Q: What does G0W0 with the Bethe-Salpeter equation (from r2SCAN) give for HfV2MoO10 (Pc)?
A: The lowest direct exciton energy (G0W0+BSE) is 3.16 eV and the theoretical exciton binding energy included in the optical gap is 0.83 eV.

Task: estimate the r2SCAN result for Rb9NaCu2O6 (C2/m).
Answer: net magnetization 0.00 μ_B/atom

Q: What does r2SCAN give for a (110) slab of AlZnIrCo (F$\bar{4}$3m)?
A: The r2SCAN-calculated energy of nondissociative adsorption of H$_{2}$O is -0.55 eV.

Q: What does r2SCAN give for BiTlS$_{2}$ (R$\bar{3}$m)?
A: The net magnetization is 0.00 μ_B/atom.

Q: What does r2SCAN0 give for Pd$_{7}$BaClF$_{15}$ (Pm) (remark: the magnetic order is undecided)?
A: The maximum on-site magnetic moment is 1.51 μ_B, the μ_0M_s is 0.06 T and the E(lowest non-FM order) − E(FM) is -48 meV per magnetic atom.

Q: What does HSE06 give for Nb$_{2}$Ti$_{2}$Ba$_{3}$O$_{12}$ (R3m)?
A: The volume is 13.6 Å3/atom.

Q: What does r2SCAN give for the (211) surface of Ni3Si (Pm-3m) (no spin)?
A: The E$_{vac}$ − E$_{F}$ is 4.80 eV.

Q: What does r2SCAN give for a (301) slab of Hg$_{2}$Pd$_{9}$Ca (Fmmm)?
A: The E$_{vac}$ − E$_{F}$ is 4.46 eV.

Task: estimate the HSE06 result for BaLa2GeS2 (P-3m1).
Answer: theoretical energy band gap 0.00 eV

Task: estimate the r2SCAN result for the (0001) surface of Ta2N3 (P-3m1).
Answer: E$_{vac}$ − E$_{F}$ 4.98 eV

Q: What does the study of doping limits (r2SCAN+rVV10, against HSE06's band edges) give for Ir$_{2}$Si$_{3}$Te$_{3}$ (R$\bar{3}$)?
A: The E$_{F}$ − E$_{V}$ at the p-type doping limit is -0.37 eV and the n-type doping limit (E$_{CBM}$ − E$_{F}$) is 0.27 eV.

Task: estimate the r2SCAN result for SnIn$_{4}$Pt$_{6}$Nb$_{2}$Hf$_{4}$Sb (C2).
Answer: formation energy per atom -0.69 eV per atom

Task: estimate the r2SCAN result for the (01-12) surface of AlCrO3 (R32).
Answer: IP 5.32 eV

Q: What does r2SCAN+rVV10 give for Mg$_{2}$AlO$_{5}$B (Pbam)?
A: The formation energy per atom is -3.09 eV per atom.

Task: estimate the the study of a defect in HSE06 (with r2SCAN+rVV10's lattice and size correction) result for F$_\text{Se}$ in GaSeBr (R3m).
Answer: F donor level below the conduction band minimum (HSE06) 0.85 eV, acceptor transition level of the defect above the valence band maximum (HSE06) 1.82 eV and HSE06 depth of the defect's deepest level from the nearer band edge 0.85 eV

Task: estimate the r2SCAN result for Ir$_{13}$Fe$_{3}$ (Amm2).
Answer: D$_{calc}$ 19.90 g/cm3, energy above the convex hull of competing phases 29 meV atom⁻¹, cohesive energy 6.73 eV per atom and DOS at the Fermi level 0.80 per eV per atom

Task: estimate the r2SCAN+rVV10 result for a (111) slab of PbTlPt (F$\bar{4}$3m).
Answer: surface energy σ 0.70 J/m²

Task: estimate the PBEsol result for Th$_{2}$CsTe$_{3}$ (P$\bar{3}$m1).
Answer: formation energy per atom -1.16 eV per atom

Q: What does r2SCAN give for PtNi$_{2}$Se$_{4}$ (R$\bar{3}$m)?
A: The volume is 19.0 Å3/atom.

Task: estimate the r2SCAN+rVV10 result for Al$_{2}$InSb$_{3}$ (P3m1).
Answer: G 28 GPa and tensile modulus 72 GPa

Q: What does r2SCAN+D4 give for BiO2 (C2/c)?
A: The G is 50 GPa and the tensile modulus is 127 GPa.

Task: estimate the HSE06+D3 result for InCd$_{5}$LiS$_{7}$ (Pm).
Answer: theoretical E$_{g}$^dir 2.21 eV, theoretical fundamental gap including spin–orbit effects 2.20 eV, D$_{calc}$ 4.61 g/cm3 and energy above the convex hull of competing phases 49 meV atom⁻¹

Q: What does PBEsol give for Ru$_{3}$ErSi$_{2}$ (Imma) (compare: mixture) (remark: 4f levels left out)?
A: The DFT energy gap at the PBEsol level is 0.00 eV.

As measured, Al2BeO4 (Pnma) has a band gap of 9.0 eV (single crystal, 300 K, estimate from VUV reflection and luminescence excitation spectra).
Task: estimate the HSE06 result for olivine-type Al$_{2}$BeO$_{4}$.
Answer: theoretical energy band gap 8.38 eV

Q: What does r2SCAN+rVV10 give for Zr$_{6}$FeBr$_{12}$ (R$\bar{3}$)?
A: The D$_{calc}$ is 4.99 g/cm3, the energy above the convex hull of competing phases is 59 meV atom⁻¹, the cohesive energy is 4.48 eV per atom and the DOS at the Fermi level is 0.27 per eV per atom.

Q: What does r2SCAN give for CeLaO$_{2}$ (R$\bar{3}$m)?
A: The formation energy per atom is -3.07 eV per atom.

Q: What does r2SCAN give for Mo$_{6}$HfCs$_{8}$O$_{24}$ (C2/m)?
A: The theoretical energy band gap is 4.49 eV.

Task: estimate the r2SCAN result for Zn$_{2}$Y$_{11}$SrS$_{10}$ (P2$_{1}$/m).
Answer: net magnetization 0.00 μ_B/atom

Q: What does r2SCAN+rVV10 give for RbPa3O8 (P-3m1)?
A: The net magnetization is 0.00 μ_B/atom.

Q: What does r2SCAN+U+rVV10 give for V$_{2}$AgO$_{6}$ (P$\bar{1}$)?
A: The net magnetization is 0.00 μ_B/atom.

Task: estimate the r2SCAN result for Al$_{5}$Ni$_{2}$Co$_{2}$Mn (R$\bar{3}$m).
Answer: G 87 GPa and tensile modulus 221 GPa

Q: What does r2SCANh give for TiWO$_{10}$P$_{2}$ (P2$_{1}$)?
A: The theoretical energy band gap is 1.53 eV.